Within DFT (PBEsol), As$_{2}$BaLi$_{4}$ (space group R$\bar{3}$m, rhombohedral) is found to have a mean atomic volume of 20.1 A^3/atom.

Experiment gives C3Lu2N6 (R-3c) a volume of 15.13 Å³/atom (293 K, diffraction). Within DFT (r2SCAN), C$_{3}$Lu$_{2}$N$_{6}$ (space group R$\bar{3}$c, rhombohedral) is found to have a mean atomic volume of 15.2 A^3/atom.

Be$_{2}$SSe (space group I$\bar{4}$2d, tetragonal) was studied in DFT (PBEsol), where its mean atomic volume equals 15.5 A^3/atom.

Experiment gives unstrained O8Sr3V2 (R-3m) a volume of 14.10 Å³/atom (diffraction). Within DFT (r2SCAN), palmierite-type O$_{8}$Sr$_{3}$V$_{2}$ ((10$\bar{1}$0) plane strained biaxially by -1.5%) is found to have a mean atomic volume of 13.8 A^3/atom.